Simulation summary

At the DFT (r2SCAN) level, Cu$_2$GaInO$_4$ (space group C2/m) (P = 5 GPa) shows a lattice constant a of 11.57 Å, a lattice constant b of 3.080 Å, a lattice constant c of 5.395 Å, a density of 6.561 g/cm³, a mean distance to the nearest neighbour of 1.881 Å and a shortest distance from In to its first shell of neighbours of 2.133 Å.
According to DFT-PBEsol, CrP$_8$V (space group C2) has a lattice constant a of 5.188 Å, a lattice constant b of 10.78 Å, a lattice constant c of 5.704 Å, a density of 3.892 g/cm³, a mean distance to the nearest neighbour of 2.227 Å and a β of the conventional cell of 110.2 °.
In the lab, unstrained ScAlO3 (perovskite, Pnma) shows a density of 4.28 g/cm³. According to DFT (LDA), scandium aluminate (space group R3c) ((0001) in-plane biaxial strain of +1.6%) has a lattice constant a of 5.106 Å, a lattice constant c of 12.85 Å, a density of 4.120 g/cm³, a mean distance to the nearest neighbour of 1.914 Å, a shortest distance from O to its first shell of neighbours of 1.878 Å and a longest distance from O to its first shell of neighbours of 2.187 Å.
At the DFT-PBEsol level, Pb$_2$SSe (space group R$\bar{3}$m) ((0001) in-plane biaxial strain of +1.5%) shows a lattice constant a of 4.308 Å, a lattice constant c of 20.44 Å, a density of 7.966 g/cm³, a mean distance to the nearest neighbour of 2.996 Å, a shortest distance from Se to its first shell of neighbours of 3.054 Å and a longest distance from Se to its first shell of neighbours of 3.054 Å.
According to DFT-PBEsol, Ag$_2$CuLiSe$_2$ (space group P$\bar{6}$m2) has a lattice constant a of 4.410 Å, a lattice constant c of 5.810 Å, a density of 7.538 g/cm³ and a mean distance to the nearest neighbour of 2.657 Å.
At the DFT (r2SCAN) level, an ultrathin sheet of titanium dibromide (uniaxial ε = +1.2% along the shortest lattice translation) shows a lattice constant a of 3.469 Å, a lattice constant b of 6.190 Å, a mean distance to the nearest neighbour of 2.601 Å, a height between the outermost atoms of 3.775 Å, a shortest distance from Br to its first shell of neighbours of 2.576 Å and a longest distance from Br to its first shell of neighbours of 2.847 Å.
At the DFT-PBEsol level, lanthanum yttrium sulfide (space group P3m1) (+1% [11$\bar{2}$0] uniaxial strain) shows a lattice constant a of 4.480 Å, a lattice constant c of 6.858 Å, a density of 4.477 g/cm³, a mean distance to the nearest neighbour of 2.756 Å, a shortest distance from Y to its first shell of neighbours of 2.665 Å and a longest distance from Y to its first shell of neighbours of 2.669 Å.
At the DFT-PBEsol level, CoOSZn (space group P3m1) ((0001) in-plane biaxial strain of -1.2%) shows a lattice constant a of 3.398 Å, a lattice constant c of 5.757 Å, a density of 4.973 g/cm³, a mean distance to the nearest neighbour of 2.034 Å, a shortest distance from S to its first shell of neighbours of 2.224 Å and a longest distance from S to its first shell of neighbours of 2.243 Å.
At the PBE+U level, Fe$_2$O$_5$Zr (space group Cmcm) shows a lattice constant a of 3.855 Å, a lattice constant b of 10.14 Å and a lattice constant c of 10.45 Å.
According to DFT-PBE, Tl3Al (space group P-6m2) (at 1 GPa) has a lattice constant a of 3.396 Å, a lattice constant c of 10.89 Å, a density of 9.767 g/cm³, a mean distance to the nearest neighbour of 3.183 Å, a shortest distance from Tl to its first shell of neighbours of 3.112 Å and a longest distance from Tl to its first shell of neighbours of 3.610 Å.
According to DFT (r2SCAN), TaNbCN (space group P4/mmm) (+4.5% uniaxial strain along [001]) has a lattice constant a of 3.115 Å, a lattice constant c of 4.648 Å, a density of 11.04 g/cm³, a mean distance to the nearest neighbour of 2.202 Å, a shortest distance from Nb to its first shell of neighbours of 2.202 Å and a longest distance from Nb to its first shell of neighbours of 2.324 Å.
When ZrTiO4 (orthorhombic, Pbcn) is measured, the density is 5.15 g/cm³ (theoretical density from unit cell). According to DFT-PBE, zirconium titanate (space group P$\bar{4}$m2) has a lattice constant a of 3.513 Å, a lattice constant c of 5.283 Å, a density of 5.173 g/cm³ and a mean distance to the nearest neighbour of 1.988 Å.
At the DFT (r2SCAN) level, Mg4CBr4 (space group I4/mmm) (at 1.5 GPa) shows a lattice constant a of 4.722 Å, a lattice constant c of 15.65 Å, a density of 4.081 g/cm³, a mean distance to the nearest neighbour of 2.555 Å, a shortest distance from Br to its first shell of neighbours of 2.853 Å and a longest distance from Br to its first shell of neighbours of 2.875 Å.
At the DFT-PBE level, Ga2PAs (space group P-4m2) shows a lattice constant a of 3.981 Å, a lattice constant c of 11.25 Å, a density of 4.570 g/cm³ and a mean distance to the nearest neighbour of 2.430 Å.
According to DFT (r2SCAN), O$_5$SnW (space group Pmm2) (P = 8 GPa) has a lattice constant a of 3.776 Å, a lattice constant b of 13.20 Å, a lattice constant c of 3.778 Å, a density of 6.747 g/cm³ and a mean distance to the nearest neighbour of 1.869 Å.
Experimentally, HfSi (Pnma) has a = 6.889, b = 3.772, c = 5.223 Å (diffraction, on the paper's own axes) and a density of 10.28 g/cm³ (X-ray). At the DFT-PBE level, FeB-type hafnium monosilicide shows a lattice constant a of 6.898 Å, a lattice constant b of 3.792 Å, a lattice constant c of 5.245 Å, a density of 10.00 g/cm³, a mean distance to the nearest neighbour of 2.590 Å and a shortest distance from Hf to another atom of 2.709 Å.
At the PBE+U level, Co$_3$Ga$_{16}$Gd$_4$ (space group P4/mmm) shows a lattice constant a of 6.067 Å and a lattice constant c of 11.20 Å.
According to DFT-PBE, Fe$_2$In$_3$S$_8$Sc (space group R$\bar{3}$m) ((0001) in-plane biaxial strain of +0.75%) has a lattice constant a of 7.608 Å, a lattice constant c of 18.14 Å, a density of 4.152 g/cm³, a mean distance to the nearest neighbour of 2.423 Å, a shortest distance from S to its first shell of neighbours of 2.326 Å and a longest distance from S to its first shell of neighbours of 2.671 Å.
At the DFT-PBEsol level, BaO$_4$RhSr (space group I4mm) shows a lattice constant a of 3.929 Å, a lattice constant c of 12.93 Å, a density of 6.522 g/cm³, a mean distance to the nearest neighbour of 2.156 Å, a shortest distance from Sr to its first shell of neighbours of 2.557 Å and a longest distance from Sr to its first shell of neighbours of 2.784 Å.
At the DFT (LDA) level, In4Ga2P3As3 (space group Cm) (+1.5% biaxial strain in the (001) plane) shows a lattice constant a of 18.15 Å, a lattice constant b of 4.150 Å, a lattice constant c of 8.112 Å, a density of 5.121 g/cm³, a mean distance to the nearest neighbour of 2.479 Å and a shortest distance from As to its first shell of neighbours of 2.464 Å.
According to DFT-PBEsol, Si$_7$Sn (space group P3m1) ((0001) in-plane biaxial strain of -1%) has a lattice constant a of 3.876 Å, a lattice constant c of 13.05 Å, a density of 3.082 g/cm³, a mean distance to the nearest neighbour of 2.375 Å, a shortest distance from Sn to its first shell of neighbours of 2.495 Å and a longest distance from Sn to its first shell of neighbours of 2.582 Å.
According to DFT-PBE, a sheet of HgSiCSe has a lattice constant a of 3.845 Å, a mean distance to the nearest neighbour of 2.084 Å, a height between the outermost atoms of 3.290 Å, a shortest distance from Hg to its first shell of neighbours of 2.243 Å and a longest distance from Hg to its first shell of neighbours of 2.243 Å.
According to DFT-PBEsol, C$_7$Ta$_6$Zr (space group R$\bar{3}$m) (P = 4 GPa) has a lattice constant a of 3.147 Å, a lattice constant c of 54.00 Å, a density of 13.56 g/cm³, a mean distance to the nearest neighbour of 2.218 Å, a shortest distance from Ta to its first shell of neighbours of 2.205 Å and a longest distance from Ta to its first shell of neighbours of 2.220 Å.
According to PBE+U, AgEu$_5$Sn$_3$ (space group P6$_3$/mcm) has a lattice constant a of 10.00 Å and a lattice constant c of 7.006 Å.